{"formula": "Ta3W", "sg": "R-3m, no. 166", "xc": "DFT-r2SCAN", "principal component of the electric field gradient at the tantalum site [×10²¹ V/m²]": -7.72, "ηQ(Ta)": 0.10, "magnitude of CQ(Ta) [MHz]": 592, "position of the highest-frequency peak in the tantalum NQR spectrum [MHz]": 127, "principal component of the electric field gradient at the tungsten site [×10²¹ V/m²]": -5.28, "ηQ(W)": 0.00}
{"formula": "Ag2Al6Cu", "sg": "Immm, no. 71", "xc": "DFT-r2SCAN", "intraband plasma frequency [eV]": 6.79, "RMS Fermi velocity [×10⁵ m/s]": 10.6, "λ × ρ0 [×10⁻¹⁶ Ω m²]": 12.1, "minimum plasma energy ħω_p [eV]": 5.93, "maximum plasma frequency [eV]": 7.42, "product of bulk resistivity and mean free path (ρ0λ) along the optimal axis [×10⁻¹⁶ Ω m²]": 10.0}
{"formula": "CaLaPt4", "sg": "F-43m, no. 216", "xc": "DFT-r2SCAN", "first-neighbor distance r(Pt–Pt) [Å]": 2.73, "nearest-neighbour bond length d(Ca–Pt) [Å]": 3.21, "nearest-neighbour bond length d(La–Pt) [Å]": 3.21}
{"formula": "Ba2CuF6", "sg": "C2/m, no. 12", "xc": "DFT-r2SCAN", "V/N [Å^3/atom]": 14.5, "expt.": "Ba2CuF6 (Cmce): volume = 15.09 Å³/atom (diffraction)"}
{"formula": "ZnS2O6Cl2", "sg": "P-3", "xc": "r2SCAN+rVV10", "effective mass of conduction electrons within the a–b plane [mₑ]": 1.3, "effective mass of electrons along the crystallographic c axis [mₑ]": 1.4}
{"formula": "Tl2Cd2(SO4)3", "sg": "P212121", "xc": "r2SCAN with spin–orbit coupling", "magnitude of the valence-band spin splitting [meV]": 2, "CB spin splitting [meV]": 9}
{"formula": "K2FeNpO6", "sg": "Fm-3m", "xc": "DFT-HSE06", "calculated band gap Eg [eV]": 2.43}
{"formula": "TlAcBi2O6", "sg": "R3", "xc": "r2SCAN shifted to the HSE06 gap", "refractive index extrapolated to infinite wavelength": 2.32, "electronic part of the relative permittivity (εel)": 5.40, "index of refraction at 589 nm": 2.45, "static electronic birefringence": 0.089, "birefringence at a wavelength of 589 nm": 0.123, "Abbe number Vd": 13}
{"formula": "BaSbTe2F", "sg": "P4/nmm", "xc": "r2SCAN+rVV10 shifted to the HSE06 gap", "refractive index extrapolated to infinite wavelength": 7.59, "electronic part of the relative permittivity (εel)": 57.7, "static electronic birefringence": 5.718, "birefringence at a wavelength of 589 nm": 2.363, "direct absorption edge (α = 1 μm⁻¹) [eV]": 0.28, "calculated offset of the absorption onset above the band gap [eV]": 0.00}
{"formula": "ordered Sr0.5Ca0.5MgIn", "sg": "P-3m1, no. 164", "xc": "DFT-r2SCAN", "per-atom electron population of the occupied In(5s) states": 1.6, "barycentre of the filled part of the In 5s band referenced to the Fermi energy [eV]": -5.43, "per-atom electron population of the occupied In(5p) states": 3.6, "barycentre of the filled part of the In 5p band referenced to the Fermi energy [eV]": -1.43}
{"formula": "CaPd6Sb", "sg": "P4/mmm", "xc": "DFT-r2SCAN", "first-neighbor distance r(Pd–Pd) [Å]": 2.79, "nearest-neighbour bond length d(Pd–Sb) [Å]": 2.79, "nearest-neighbour bond length d(Ca–Pd) [Å]": 2.89}
{"formula": "Ba3CaIrO6", "sg": "R-3c, no. 167", "xc": "DFT-r2SCAN", "average QTAIM charge of Ba [e]": 1.53, "average QTAIM charge of Ca [e]": 1.51, "average QTAIM charge of Ir [e]": 1.59, "average QTAIM charge of O [e]": -1.28}